DFT results

MnFeSSe in Pmm2 | vdW-DF-cx (remark: doubtful: it includes the strain energy of another functional's geometry) | formation enthalpy: -0.4 eV atom⁻¹
MnFe in P4/mmm | BLYP (remark: doubtful: it includes the strain energy of another functional's geometry) | formation enthalpy: 0.1 eV atom⁻¹
Al$_8$CuPt$_3$ in Cmmm, substitutional Pb on the Al site (next to 4 Pt), substitution level 1/16 | PBEsol (remark: doubtful) | substitution energy: 1.9 eV
theta-alumina, (100)-oriented surface, 22.9-Å-thick slab | HSE06@PBE | ionisation energy: 8.1 eV
FeNiRh$_2$ in P-6m2 | PET-OMat-S (machine-learned potential) | formation enthalpy: 0.0 eV atom⁻¹
ordered Mg$_3$P$_{1.5}$As$_{0.5}$ in R-3m | PBEsol | formation enthalpy: -0.5 eV atom⁻¹
AsIn$_6$P$_5$ in C222, substitutional Ga on the In site (next to 1 As and 3 P), substitution level 1/12 | r²SCAN+D3(BJ)-ATM | substitution energy: -0.1 eV
N$_5$NbTi$_4$ in R-3m | GFN1-xTB (tight binding) | G$_{VRH}$: 110.3 GPa | Hill Young's modulus E$_H$: 286.0 GPa | elastic stiffness constant C$_{11}$: 408.9 GPa | elastic stiffness constant C$_{12}$: 161.1 GPa | elastic stiffness constant C$_{13}$: 154.5 GPa | elastic stiffness constant C$_{33}$: 352.2 GPa
AlCNb$_2$ MAX phase, neutral C self-interstitial, 32-atom supercell, referenced to the pure elements | PBE | E$_{form}$: 0.9 eV
rock-salt yttrium antimonide in Fm-3m, (001)-oriented surface, 9.2-Å-thick slab | PBEsol | work function Φ: 4.0 eV
HfN$_3$Zr$_2$ in Cm, neutral N vacancy defect (site 1 of 6), supercell of 36 atoms | r2SCAN | DOS near E$_F$ (about ±0.4 eV): 0.275 states/eV per atom
HfPtGe2 in Pmn21, (100) surface, 3.8 Å film | SevenNet-l3i5 (machine-learned potential) | surface energy per unit area: 1.1 J/m²
PbSnI6 in R3, sheet, 2 layers | HSE03 | calculated minimum vertical band gap: 1.280 eV
Ge$_4$HfSi$_4$Ti$_2$Zr in C2 | PET-OMAD-S (machine-learned potential) | G$_{VRH}$: 85.99 GPa | Hill Young's modulus E$_H$: 209.2 GPa | highest Γ-point phonon frequency of the simulation cell: 365.4 cm^-1 | energy relative to the composition-weighted average of HfTiGe$_2$Si$_2$ and ZrTiGe$_2$Si$_2$ in their C2 forms: -0.270 meV/atom | ν$_{VRH}$: 0.216 | longitudinal acoustic velocity (polycrystalline average): 5.932 km/s
chromium sulfide bromide in Pmmn, free-standing 2D crystal, 2-layer | HSE03 | maximum site-projected spin moment: 3.043 μB
HfN$_2$V in P-6m2 | PBEsol | unit-cell parameter a: 2.935 angstrom | c-axis lattice parameter: 5.305 angstrom | ρ: 10.80 g cm⁻³ | average nearest-neighbour interatomic distance: 2.122 angstrom | smallest interatomic separation: 2.090 angstrom
L12 LaPd$_3$ in Pm-3m | r2SCAN | atomic volume: 19 Å³ per atom; vs expt.: volume = 18.89 Å³/atom (diffraction)
CaMgNi$_4$ in F-43m | LDA | DOS near E$_F$ (about ±0.4 eV): 0.897 states/eV per atom
titanium dioxide in P6$_2$22, (11-20)-oriented surface, 9.5-Å-thick slab | HSE06 | calculated minimum vertical band gap: 4.522 eV; vs expt.: bulk TiO2 (anatase, I41/amd): smallest direct gap = 3.5 eV
Co$_3$FeS$_8$ in R-3, substitutional N on the S site (next to 3 Co and 1 S), substitution level 1/16 | PBEsol | unit-cell parameter a: 7.555 angstrom | c-axis lattice parameter: 9.196 angstrom | average bond length at the dopant site (4 nearest neighbors): 2.068 angstrom | ΔV/V (per-atom volumes): -2.699 %
thenardite (Na2SO4) in Fddd, (010) surface, 9.8 Å film | PBEsol | average nearest-neighbour interatomic distance: 1.724 angstrom | slab thickness d between the centres of the outermost atoms: 9.191 angstrom | smallest interatomic separation: 1.470 angstrom
Ga2TeSe in R3m, sheet, 2 layers | HSE06@PBE (remark: doubtful) | electron affinity χ: 3.6 eV
δ′-NbN in P63/mmc, neutral N vacancy, 36-atom cell | RPBE | DOS near E$_F$ (about ±0.4 eV): 0.290 states/eV per atom
AsIn$_4$P$_2$Sb in Pmm2 | PBEsol | atomic volume: 28 Å³ per atom
Sb4S3Te3 in C2/m, sheet, 1 layer | HSE06@PBE | calculated energy gap: 1.0 eV
OsSb2, (100) film, about 9 Å thick, with As for the outermost Sb | PBEsol | work function Φ: 4.9 eV
Bi2Sb2Se3Te3 in Cm | SevenNet-l3i5+D3(BJ) (machine-learned potential) | atomic volume: 30 Å³ per atom
Ta3Ru5B2 in P4/mbm, Hf substituting for Ta (8-fold site), 1 in 12 | SevenNet-0 (machine-learned potential) | substitution energy: -0.5 eV
tetragonal tungsten disilicide, (001)-oriented surface, 7.8-Å-thick slab | AM05 (remark: doubtful: it includes the strain energy of another functional's geometry) | surface energy per unit area: 2.9 J/m²
TiNb2N3 in Cmcm | PET-OMat-S (machine-learned potential) | formation enthalpy: -1.3 eV atom⁻¹
Al$_4$CuRu in I422, (100)-oriented surface, 8.9-Å-thick slab | vdW-DF-C09 | DOS near E$_F$ (about ±0.2 eV): 0.565 states/eV per atom
Li$_2$O$_6$TeZr in R3, substitutional Cu on the Li site (site 2 of 2), substitution level 1/8 | PBE | substitution energy: 3.5 eV